First-principles data

Formula & Space group & Case & Method & Result & observed \\
\hline
cubic Fe & Fm$\bar{3}$m, no. 225 & FM configuration & PBEsol & lattice constant a 3.402 Å; density 9.417 g/cm^3; average nearest-neighbour interatomic distance 2.406 Å & Fe (Fm-3m): a = 3.577 Å (nanostructure); Fe (cubic): density 7.86 g/cm³ (293 K) \\
trigonal Cr$_2$TiW$_2$N$_5$ & P3m1, no. 156 & 10% unlike-species pairs, P3m1 ordering & PBEsol & lattice constant a 2.798 Å; c-axis length 13.50 Å; density 10.69 g/cm^3; average nearest-neighbour interatomic distance 2.086 Å & - \\
trigonal InSiO$_3$ & P$\bar{3}$1m, no. 162 & under uniaxial strain of -2% in the [1$\bar{1}$00] direction & HSE06 & lattice constant a 5.133 Å; c-axis length 5.799 Å; density 4.731 g/cm^3; average nearest-neighbour interatomic distance 1.754 Å; minimum first-shell coordination distance d$_{min}$ of In 2.143 Å; longest center-to-vertex distance in the In coordination polyhedron 2.175 Å & - \\
monoclinic ordered Cu$_2$GeTe$_{0.5}$S$_{0.5}$Se$_2$ & Cm, no. 8 & ε$_{biax}$ = -2% in the (010) plane & HSE06 & lattice constant a 6.743 Å; b lattice parameter 12.03 Å; c-axis length 12.80 Å; density 5.598 g/cm^3; average nearest-neighbour interatomic distance 2.358 Å; minimum first-shell coordination distance d$_{min}$ of Te 2.527 Å & - \\
trigonal Ta$_2$Sn$_3$S$_6$Se$_4$ & P3m1, no. 156 & - & r2SCAN+rVV10 & lattice constant a 3.608 Å; c-axis length 30.33 Å; density 5.954 g/cm^3; average nearest-neighbour interatomic distance 2.567 Å; minimum first-shell coordination distance d$_{min}$ of Sn 2.557 Å; longest center-to-vertex distance in the Sn coordination polyhedron 2.655 Å & - \\
rhombohedral W$_5$Al$_2$C$_3$ & R$\bar{3}$m, no. 166 & under 15 GPa pressure & r2SCAN & lattice constant a 2.963 Å; c-axis length 47.76 Å; density 13.85 g/cm^3; average nearest-neighbour interatomic distance 2.221 Å; minimum first-shell coordination distance d$_{min}$ of W 2.081 Å; longest center-to-vertex distance in the W coordination polyhedron 2.153 Å & - \\
rhombohedral In$_4$Al$_3$NAs$_6$ & R3m, no. 160 & ε$_{biax}$ = +1.5% in the (0001) plane & r2SCAN & lattice constant a 4.138 Å; c-axis length 69.66 Å; density 4.841 g/cm^3; average nearest-neighbour interatomic distance 2.446 Å; minimum first-shell coordination distance d$_{min}$ of As 2.438 Å; longest center-to-vertex distance in the As coordination polyhedron 2.658 Å & - \\
monoclinic Mg$_3$Cd$_2$HgTe$_6$ & Cm, no. 8 & under uniaxial strain of +3% in the [100] direction & HSE06 & lattice constant a 17.54 Å; b lattice parameter 4.577 Å; c-axis length 10.82 Å; density 5.018 g/cm^3; average nearest-neighbour interatomic distance 2.814 Å; minimum first-shell coordination distance d$_{min}$ of Te 2.794 Å & - \\